| Compound | Symmetry | System | Theory | Remark | Result | experiment |
|---|---|---|---|---|---|---|
| BaPbNb₂O₆ | Fm3̄m | Pb_{Nb}⁰, 30-atom cell | DFT-r2SCAN | - | density of states within about 0.4 eV of the Fermi energy 0.204 states/eV per atom | - |
| (112̄0) Cd₃S₂Te surface | P3̄m1 | 4.0 Å film | DFT-PBE | - | average nearest-neighbor distance ⟨dNN⟩ 2.515 Å; slab thickness d between the centres of the outermost atoms 3.460 Å; minimum nearest-neighbour distance 2.337 Å | - |
| CuPt-ordered GaAlAs2 | R3m | (11-20) surface, 4.0 Å film | MACE-MPA-0 (machine-learned potential) | - | specific surface energy 0.59 J m⁻² | - |
| In₅PAs₂Sb₂ | R3m | - | PET-MAD-S 1.6 (machine-learned potential) | - | enthalpy of formation -0.29 eV atom⁻¹ | - |
| Fe2CoPd | P4/mmm | (110) surface, 3.8 Å film | DFT-PBEsol | doubtful | electron spin polarization in an energy window around EF -59.61 % | - |
| theta-Al2O3 | C2/m | (110) surface, 8.5 Å film | DFT-PBEsol | - | calculated minimum vertical band gap 3.426 eV | bulk Al2O3 (α, R-3c): band gap 8.8 eV (direct) |
| (0001) corundum V₂O₃ surface | - | 9.5 Å film | DFT-PBEsol | - | total magnetic moment per atom 0.54 μ_B/atom | - |
| NaTaS₂O | P4/mmm | - | DFT (LDA) | doubtful: the cell and its end members may not have kept one structure | mixing energy relative to NaTaO₃ and NaTaS₃ in the Pm3̄m structure -33.09 meV per atom | - |
| NaLiNb₂O₆ | R3 | - | GW (G0W0@PBE) | - | calculated band gap 4.64 eV | - |
| Pb₂SSe | P3m1 | - | SCAN | - | calculated widest gap in the density of states around EF 1.355 eV; calculated HOMO-LUMO energy gap ΔEHL 1.355 eV | PbS0.5Se0.5 (alloy, Fm-3m): band gap 0.33 eV (300 K) |
| W₂Se₃S | Cm | - | GFN1-xTB (tight binding) | - | maximum zone-centre phonon frequency ω_max of the modelled cell 396.8 cm-1; mixing energy relative to WS₂ and WSe₂ in the R3m structure -11.94 meV per atom | - |
| TiPBr | P3m1 | Ge_{P}, 1 in 9 | DFT (LDA) | doubtful: it includes the strain energy of another functional's geometry | substitutional energy 1.70 eV | - |
| SnGeSiN₄ | P2₁/m | - | DFT-PBEsol | - | polycrystalline shear wave velocity 3.466 km/s; Debye temperature from elastic wave velocities 493.1 K | - |
| (010) TaVF surface | Cm | 4.6 Å film | DFT-PBEsol | - | density of states within about 0.2 eV of the Fermi energy 0.498 states/eV per atom | - |
| (110) half-Heusler ZrPdSn surface | - | 4.5 Å film | DFT-PBE | doubtful: the gap is so narrow that the bands may be crossed or inverted | calculated minimum vertical band gap 0.423 eV | - |
| La₅Sn₃ | P6₃/mcm | Hᵢ⁰, 32-atom cell | r2SCAN+SOC | - | density of states within about 0.4 eV of the Fermi energy 0.837 states/eV per atom | - |
| (112̄0) TiTaCN surface | R3m | 7.7 Å film | DFT-PBE | doubtful | density of states within about 0.2 eV of the Fermi energy 0.409 states/eV per atom | - |
| (110) CsKS surface | F4̄3m | 8.2 Å film | DFT-r2SCAN | - | valence band maximum below the vacuum level 3.35 eV | - |
| Cu2InAlO4 | P-3m1 | - | DFT-PBEsol | - | cell volume per atom 11.8 Å³ per atom | - |
| As₂S₃ | P2₁/c | - | SevenNet-0+D3(BJ) (machine-learned potential) | - | enthalpy of formation -0.22 eV atom⁻¹ | formation enthalpy -88.7 kJ/mol (orpiment, single crystal, 298 K) |
| HfZrV₂S₈ | C2/m | - | DFT (LDA) | - | total magnetic moment per atom 0.12 μ_B/atom | - |
| Sr₂TiNbO₆ | P4/mmm | As_{O} (next to 2 Ti), 8.33% As | DFT-PBE | - | unit-cell edge length a 5.664 Å; unit-cell edge length c 4.332 Å; average distance from the impurity site to the 2 nearest atoms 2.369 Å; ΔV_atom/V_atom 8.194 % | - |
| tetragonal rutile SnO₂ | - | Oᵢ⁰, 24-atom cell | DFT-PBE | - | maximum change in position of a host atom 0.731 Å | - |
| (112̄0) CdZnAsI surface | R3m | 6.6 Å film | PET-MAD-S 1.6 (machine-learned potential) | - | specific surface energy 0.25 J m⁻² | - |